Calculated properties

zircon-type erbium orthophosphate; r2SCAN+D4 (remark: the highest of several in any direction); LO phonon frequency at Γ: 1197 1/cm
ZnAl2O4 spinel in Fd-3m; vdW-DF3-opt2; orientation-averaged shear modulus G: 104 GPa; effective isotropic Young modulus Y: 266 GPa; Poisson's ratio of a randomly oriented polycrystal: 0.277; C11: 288 GPa; C12: 154 GPa; C13: 154 GPa [observed: shear modulus 95.1 GPa (gahnite, Voigt-Reuss-Hill average, Brillouin scattering), Young's modulus 230 GPa (ceramic), C11 295 GPa (spinel, single crystal, 298 K, Brillouin scattering), C12 163 GPa (spinel, single crystal, 298 K, Brillouin scattering)]
ZnTe in F-43m; PBE+D3; incompressibility: 49 GPa [observed: bulk modulus 50.6 GPa (zinc blende (ZnTe-I), powder, high-pressure XRD)]
Na2CdGe2S6 in Cc; r²SCAN; lattice parameter along the a axis: 7.328 angstrom; unit-cell edge length b: 12.686 angstrom; lattice parameter c: 11.653 angstrom
matlockite-type strontium fluoride chloride; vdW-DF3-opt2; orientation-averaged shear modulus G: 28.1 GPa; effective isotropic Young modulus Y: 72.1 GPa; Poisson's ratio of a randomly oriented polycrystal: 0.285; C11: 94.8 GPa; C12: 30.6 GPa; C13: 43.0 GPa [observed: C11 93.8 GPa (ultrasonic and Brillouin scattering), C12 29.6 GPa (ultrasonic and Brillouin scattering)]
AuNb3 in Pm-3n, No. 223; rVV10; longitudinal velocity of sound: 4.89 km/s; transverse sound velocity: 2.34 km/s; ΘD: 288 K [observed: Debye temperature 280 K (A15, calorimetric)]
β-digallium triselenide in Cc, No. 9, using the r²SCAN-relaxed structure; HSE; calculated energy band gap: 2.08 eV [observed: band gap 2.04 eV (β, 77 K, indirect, electroabsorption)]
C2CoLu in Amm2, No. 38; B3LYP; average volume per atom: 11.7 Å^3/atom
h-lutetium manganite in P6_3cm, No. 185; r2SCANh; magnetic moment: 0.27 μ_B/atom
half-Heusler CoSbZr; GGA-PBEsol; incompressibility: 150 GPa [observed: bulk modulus 135 GPa]
sulvanite Cu3S4V; rev-vdW-DF2; formation energy: -0.63 eV per atom
Ni3Ti-type Pd3Ti; LDA; formation energy: -0.70 eV per atom [observed: formation enthalpy -260 kJ/mol (powder, direct synthesis calorimetry)]
AlB2-type yttrium diboride; rev-vdW-DF2; lattice parameter along the a axis: 3.286 angstrom; lattice parameter c: 3.850 angstrom [observed: a = 3.298 Å (AlB2 type)]
rhombohedral BiI3 in R-3; revPBE (remark: it relaxed far from the starting structure); lattice parameter along the a axis: 8.023 angstrom; lattice parameter c: 28.804 angstrom [observed: a = 7.5 Å]
BLi2Pd3 in P4_332, No. 212; GGA-PBEsol; average volume per atom: 12.7 Å^3/atom [observed: volume 12.83 Å³/atom (diffraction)]
AgSbO3 in Fd-3m; optB88-vdW; average volume per atom: 14.0 Å^3/atom [observed: volume 13.44 Å³/atom (298 K, diffraction)]
tetragonal bismuthyl chloride; SCAN; average volume per atom: 18.9 Å^3/atom [observed: volume 18.52 Å³/atom (diffraction)]
cubic perovskite potassium manganese trifluoride; revTPSS; average volume per atom: 14.9 Å^3/atom [observed: volume 14.70 Å³/atom (298 K, diffraction)]
tetragonal potassium copper trifluoride in I4/mcm, No. 140; AM05; spin moment of copper: 0.53 Bohr magnetons [observed: ordered moment 0.54 μB (tetragonal D4h^18, for Cu, 4.2 K)]
HgF2 in Fm-3m; optB86b-vdW; average volume per atom: 14.5 Å^3/atom [observed: volume 14.17 Å³/atom (diffraction)]
chalcopyrite CuAlS2 in I-42d; vdW-DF3-opt2; average volume per atom: 18.4 Å^3/atom [observed: volume 18.57 Å³/atom (diffraction)]
AsBrHg3S4 in P6_3mc, No. 186; RPBE (remark: it relaxed far from the starting structure); average volume per atom: 37.3 Å^3/atom
zinc-blende cuprous fluoride; r2SCAN+rVV10; cohesive energy E_coh: 3.43 eV per atom
alpha-iron sesquioxide in R-3c, No. 167; GGA-PBE; average volume per atom: 10.0 Å^3/atom [observed: volume 10.06 Å³/atom (diffraction)]